Computed values

formula, symmetry, case, method, calculated bandgap [eV], measured
indium(III) nitride, -, "(11-20)-oriented surface, 9.0 Å film", PBEsol+D3, 0.4, "bulk InN (P63mc): band gap 0.7 eV (300 K, direct)"
SiGe5C6, P31m, "(10-10)-oriented surface, 14.3 Å film", HSE06, 0.7, -
Co3Pd, Imm2, -, PBEsol, 0.0, -
Ba3Mg2ZnB3O9F3, R3, -, rSCAN, 4.4, -
Sn2GeSSe5, Cm, "ultrathin sheet, 1 layer", PBEsol+D3(BJ), 0.5, -
4H-tin(IV) sulfide, -, "ultrathin sheet, 2 layers", HSEsol, 2.2, "bulk SnS2 (4-layer polytype, P63mc): band gap 2.22 eV (optical absorption)"
Sb4Se3Te3, C2/m, "sheet, 2 layers", PBE+D3(BJ), 0.3, bulk Sb2Se1.5Te1.5 (alloy): optical gap 0.09 eV (optical properties)
C40 tungsten silicide, -, "(0001)-oriented surface, 8.8 Å film", revTPSS, 0.0, "WSi2 (hexagonal, P6222): band gap 0.4 eV (film, resistivity vs temperature)"
hexagonal Ti3Sn, -, -, PBEsol, 0.0, -
hexagonal cupric sulfide, -, "(0001)-oriented surface, 5.4 Å film", PBE+D4, 0.0, -
C40 tantalum disilicide, P6_222, "(0001)-oriented surface, 8.8 Å film", PBEsol, 0.0, "bulk TaSi2 (P6222): band gap 0 eV (a metal, no gap)"
Pt3In5Ga, I-4m2, -, PBE, 0.0, -
theta-aluminium oxide, C2/m, "(100)-oriented surface, 17.2 Å film", PBEsol, 4.3, "bulk Al2O3 (θ, C2/m): band gap 7.4 eV"
CdSnSb2, R3m, -, PBEsol, 0.0, -
Ga3As2P, I-4m2, "(100) surface, 8.0 Å film", PBEsol, 1.0, -
CuPt, P4/mmm, "(110)-oriented surface, 7.8 Å film", PBEsol, 0.0, -
aluminium nitride, -, "(10-10)-oriented surface, 13.5 Å film", PBE, 2.8, "bulk AlN (adamantine, P63mc): band gap 6.2 eV (300 K)"
BeCdO2, Pmn2_1, -, GW (G0W0 from PBE), 2.0, -
ordered PbS0.5Se0.5, R-3m, "(11-20)-oriented surface, 4.2 Å film", HSE06, 2.3, "bulk PbS0.5Se0.5 (alloy, Fm-3m): band gap 0.33 eV (300 K)"
TlSbPBr, R3m, "(11-20)-oriented surface, 4.0 Å film", LDA, 1.0, -
3R-tungsten disulphide, R3m, "ultrathin sheet, 2 layers", optB88-vdW, 1.4, "WS2 (R3m): band gap 2.38 eV (nanostructure, 1 layer, 295 K, scanning tunnelling spectroscopy)"
Si6GeC5, Cm, -, GFN1-xTB (tight binding), 0.7, -
strontium sulphite, P2_1/m, "(010)-oriented surface, 10.5 Å film", HSE06@PBE, 5.5, -
In2GaP2As, P3m1, -, PBEsol, 0.0, -